L12 TiCo3 by DFT-PBE -> volume 11.7 Å³ per atom; vs lab value: volume = 11.38 Å³/atom (diffraction)
GST-124 (GeSb2Te4), isolated sheet by PBE+D2 (remark: doubtful: it includes the strain energy of another functional's geometry) -> formation energy -0.05 eV per atom